DFT results

Crystal	Symmetry	System	Method	Theoretical energy band gap [eV]	observed
ScCuS2	R3m	-	PBEsol+U	0.80	ScCuS2 (P3m1): band gap 2.05 eV (powder, diffuse reflection spectroscopy)
SrCd₃C₄N₈	R3̄m	-	DD-r2SCANH	4.45	-
CaBeF4	I41/a	+3.6% shear strain between [110] and [001]	PBE0	11.12	-
Ag₂GeO₃	P2₁2₁2₁	-	r2SCAN+D3(BJ)	0.41	Ag2GeO3 (phase not stated): band gap 1.8 eV
ordered AlTe₀.₂₅Se₀.₂₅S₀.₅	R3m	at a pressure of 4 GPa	rVV10	0.37	-
CoPt₃Si₈	Pm3̄m	-	HISS	0.00	-
ordered Sn₀.₅Ge₀.₅S₀.₅Te₀.₅	Cm	-	TASK	0.37	-
MgP₄	P2₁/c	at a pressure of 10 GPa	HSE06 hybrid DFT	0.80	-
LiAu2SbS4	I-4	on the lattice of LiAg2SbS4	HSE06 hybrid DFT	0.91	-
BiGaO₂S	P4mm	-	r2SCAN+rVV10	1.77	-
rocksalt CaO	Fm3̄m	-	rev-vdW-DF2	3.62	band gap 6.9 eV (rocksalt)
Sc₂TiO	P6₃/mmc	-	HSE06 hybrid DFT	0.00	-
ordered Si₀.₇₅Ge₀.₂₅SSe	P1	-	DD-RSH-CAM	3.81	-
BaAuIn₃	I4mm	-	HISS	0.00	-
NaMnCl3	R-3	+1.5% biaxial strain in the (11-20) plane	HSE06 hybrid DFT	5.13	-
pyrite-type GeN2	Pa-3	at 5 GPa	mBJ	4.01	-
Sn2Bi2Te5	Cm	-	AM05	0.00	-
AuAlSe2	P42/m	-	HLE16	3.66	-
PbCd₄Se₅	Imm2	+5.4% shear deformation between [100] and [010]	HSE06 hybrid DFT	1.90	-
Cd₃Se₂Te	P3m1	-	r2SCAN0	1.90	-
TaVO₅	P1̄	-	HSE06 hybrid DFT	3.09	-
AuMgCuZn	F4̄3m	fixed AuAgCuZn cell	HSEsol	0.00	-
NaH₂N	C2	-	CAM-B3LYP	6.39	-
KNaTiF₆	P312	(101̄0) biaxial strain, ε∥ = +3%, ε⊥ = 0	evGW0@r2SCAN	11.08	-